How well do first-principles methods describe NpCl4 (I41/amd)?

Formation energy: calculated: r²SCAN -2.14 eV/atom; r²SCAN+U -2.048 eV/atom; SevenNet-0 (machine-learned potential) -1.677 eV/atom; GGA-PBEsol -1.591 eV/atom; r²SCAN+rVV10 -2.182 eV/atom | lab: -236 kcal/mol, or -2.05 eV/atom (formation enthalpy, 298 K); -992 kJ/mol, or -2.06 eV/atom (formation enthalpy, tetragonal, 298 K)
Volume: calculated: GGA-PBEsol 25.15 Å³/atom; r²SCAN 26.66 Å³/atom; r²SCAN+rVV10 25.57 Å³/atom; r²SCAN+U 26.38 Å³/atom; SevenNet-0 (machine-learned potential) 26.71 Å³/atom | lab: 25.38 Å³/atom (diffraction)